DFT results

Crystal	Symmetry	Case	Theory	Remark	Result	lab value
tetragonal CuKCl₂	I-42d, #122	(001) biaxial strain, ε∥ = +1.5%, ε⊥ = 0	MS1	-	energy relative to the unstrained cell 1.299 meV/atom; mean in-plane stress, positive in tension 1.049 GPa	-
Y4OS3	Cmmm	-	MACE-MPA-0 (machine-learned potential)	-	energy of formation -2.2 eV/atom	-
Cs4AuLiAs2	C2/m	-	PBEsol	-	volume 35 Å³/atom	-
rhombohedral TaO₂H	R3m, #160	-	rVV10	-	lowest optical phonon at the zone centre (negative if imaginary) 356.7 cm⁻¹	-
AgIn2NiBiSb	C2	at 2 GPa	r2SCAN	-	lattice constant a 5.585 Å; lattice constant b 9.817 Å; lattice constant c 5.396 Å; density 9.393 g/cm³; mean distance to the nearest neighbour 2.843 Å; shortest distance from In to its first shell of neighbours 2.887 Å	-
cubic AlTiIrNb	F-43m, #216	-	MS2	not the ground state	volume 16 Å³/atom	-
tetragonal Co₆NbTi	P4/mmm, #123	-	PBEsol	-	density of states within about 0.2 eV of the Fermi level 1.177 states/eV per atom; spin polarisation near the Fermi level -47.47 %; shear modulus (Hill average) 95.22 GPa; Young's modulus (Hill average) 249.3 GPa; elastic constant C11 296.7 GPa; elastic constant C12 188.8 GPa	-
trigonal ReVS₃Se	P3m1, #156	-	vdW-DF-cx	doubtful: it includes the strain energy of another functional's geometry	energy of formation -0.7 eV/atom	-
cubic YLa₃O	Pm-3m, #221	-	mBEEF	-	energy of formation -1.2 eV/atom	-
orthorhombic KRb₂CsI₄	Cmmm, #65	-	r2SCAN	-	mean electron mass 0.35 m_e	-
In2Ga2P3As	P-4m2	-	HSE06	-	volume 24 Å³/atom	-
NaLi2Zr3Rh3Sn3	Imm2	-	HISS	-	computed band gap 1.8 eV	-
rhombohedral BaSiF₆ (barium hexafluorosilicate)	R-3m, #166	uniaxially strained by +2% along [0001]	PBEsol	-	volume 13 Å³/atom	unstrained BaSiF6 (R-3m): volume = 13.08 Å³/atom (diffraction)
Ba2Ag6AlGa3	P-6m2	-	PBEsol	-	bulk modulus 66 GPa	-
Re2Se3Te	P-6m2	-	rMS-RPBEl	-	density of states within about 0.4 eV of the Fermi level 0.829 states/eV per atom	-
Sr2ZnAsSb	P21/m	-	evGW@r2SCAN	-	computed band gap 1.1 eV	-